DFT results

| crystal | space group | theory | mean atomic volume [Å³ per atom] | measured |
|---|---|---|---|---|
| monoclinic niobium pentoxide (Nb2O5) | No. 3 | DFT-HSE06 | 12.3 | Nb2O5 (C2/c): volume = 11.91 Å³/atom (diffraction) |
| TiMoB2 | Pmc21 | DFT-PBE | 10.4 | - |
| orthorhombic Lu(NO2)Cl2 | No. 38 | rev-vdW-DF2 | 19.9 | - |
| orthorhombic AgTe2 | No. 58 | DFT-r2SCAN | 29.4 | - |